DFT results

When ordered K0.5Na0.5 in #221 is calculated with PBE, the cell volume per atom is 53.7 Å³/atom.

We ran PET-MAD-S 1.6 (machine-learned potential) on D03 Ta3W in #225 and found that its cell volume per atom is 17.4 Å³/atom.

We ran BLYP on tungsten diphosphide (WP2) in #36 and found that its cell volume per atom is 15.9 Å³/atom. Measurements on WP2 (Cmc21) find a volume of 14.64 Å³/atom (diffraction).

When Ga2AlP2Sb in #156 is calculated with PBE, the cell volume per atom is 23.7 Å³/atom.

When WMo in Pmm2 is calculated with PET-OMAD-S (machine-learned potential), the cell volume per atom is 15.5 Å³/atom.

When inverse perovskite Sr3NSb is calculated with PET-OMAD-S (machine-learned potential), the cell volume per atom is 27.0 Å³/atom.

When YCuZn2 in #225 is calculated with MACE-MPA-0 (machine-learned potential), the cell volume per atom is 17.7 Å³/atom.

We ran PET-OMAD-S (machine-learned potential) on PtCuSn2 in #164 and found that its cell volume per atom is 19.2 Å³/atom.